[r2SCAN] Ca2AgAuP2 (C2/m, no. 12): density of states within about 0.4 eV of the Fermi level = 0.125 states/eV per atom, highest zone-centre vibration of the computed cell = 319.3 cm⁻¹, energy of mixing from CaAuP and CaAgP in the P63/mmc structure = 4.710 meV/atom
[r2SCAN+D3(BJ)-ATM] SrAg2GaSi (C2, no. 5): density of states within about 0.4 eV of the Fermi level = 0.366 states/eV per atom
[vdW-DF3-opt1] Nb6TeSe (Pm-3, no. 200): density of states within about 0.4 eV of the Fermi level = 0.573 states/eV per atom, highest zone-centre vibration of the computed cell = 271.0 cm⁻¹, energy of mixing from Nb3Te and Nb3Se in the Pm-3n structure = 17.95 meV/atom
[PBEsol] HfGeSe4 (I41/a), +2.4% uniaxial strain along [100]: density of states within about 0.4 eV of the Fermi level = 0.301 states/eV per atom, energy relative to the unstrained cell = 3.347 meV/atom, uniaxial stress, positive in tension = 1.936 GPa
[optB86b-vdW] Re3S5Te (Cm): density of states within about 0.4 eV of the Fermi level = 0.504 states/eV per atom
[PBEsol] Sc6CuAuIn4 (I4/mmm), +3% biaxial strain in the (001) plane, other dimensions held: density of states within about 0.4 eV of the Fermi level = 0.850 states/eV per atom, energy relative to the unstrained cell = 18.39 meV/atom, mean in-plane stress, positive in tension = 4.455 GPa
[HSE03] V9Ti2Re (Cmmm, no. 65), +3% (010) biaxial strain: density of states within about 0.4 eV of the Fermi level = 1.179 states/eV per atom
[LDA+SOC] Ni2AuZn (C2/m, no. 12): density of states within about 0.4 eV of the Fermi level = 1.094 states/eV per atom, largest spin moment on one atom = 0.181 μB, largest orbital moment on one atom, in size = 0.012 μB
[AM05] AuSnSb (F-43m) (remark: doubtful): density of states within about 0.4 eV of the Fermi level = 0.330 states/eV per atom
[r2SCAN+SOC] Ir3PtSn8 (Pm-3m, no. 221) (remark: doubtful): density of states within about 0.4 eV of the Fermi level = 0.356 states/eV per atom
[HSE06] CaNbB4 (P6/mmm, no. 191): density of states within about 0.4 eV of the Fermi level = 0.251 states/eV per atom
[r2SCAN+D3(BJ)-ATM] Hf2ZrAu3Ag3Zn3 (Imm2): density of states within about 0.4 eV of the Fermi level = 0.371 states/eV per atom
[AM05] SrZn2Pd3 (P6/mmm): density of states within about 0.4 eV of the Fermi level = 0.309 states/eV per atom, highest zone-centre vibration of the computed cell = 236.3 cm⁻¹
[vdW-DF] Sc2Pb (P63/mmc): density of states within about 0.4 eV of the Fermi level = 1.394 states/eV per atom
[r2SCAN] MoW5Ru2C2N2 (C2, no. 5): density of states within about 0.4 eV of the Fermi level = 0.479 states/eV per atom, highest zone-centre vibration of the computed cell = 716.7 cm⁻¹, energy of mixing from Mo3RuCN and W3RuCN in the Imm2 structure = 1.439 meV/atom
[TASK] CaMn2P2 (I4/mmm, no. 139): density of states within about 0.4 eV of the Fermi level = 0.570 states/eV per atom, spin polarisation near the Fermi level = -6.18 %, largest spin moment on one atom = 2.916 μB [experimental value: CaMn2P2 (P-3m1): ordered moment = 4.2 μB (single crystal, for Mn, 6 K, single-crystal neutron diffraction)]
[MS-B86bl] VMnSe2 (P-4m2, no. 115): density of states within about 0.4 eV of the Fermi level = 0.413 states/eV per atom, largest spin moment on one atom = 3.134 μB
[optB86b-vdW] HfZr3Pd2 (P4mm): density of states within about 0.4 eV of the Fermi level = 0.730 states/eV per atom
[LDA] Mo3WN4 (P-6m2, no. 187): density of states within about 0.4 eV of the Fermi level = 0.531 states/eV per atom
[r2SCAN] Sc4AsSb2Bi (P2/m, no. 10): density of states within about 0.4 eV of the Fermi level = 0.169 states/eV per atom
[HSE06] WTe2O8 (P-3m1, no. 164): density of states within about 0.4 eV of the Fermi level = 0.184 states/eV per atom
[M06-SX] WHfSe3Te (P3m1, no. 156), at the lattice parameters of WTiSe3Te: density of states within about 0.4 eV of the Fermi level = 0.237 states/eV per atom
[WC] In6N2AsPSb2 (Cm, no. 8): density of states within about 0.4 eV of the Fermi level = 0.193 states/eV per atom
[PBEsol] WRh3 (P63/mmc): density of states within about 0.4 eV of the Fermi level = 0.697 states/eV per atom, highest zone-centre vibration of the computed cell = 254.4 cm⁻¹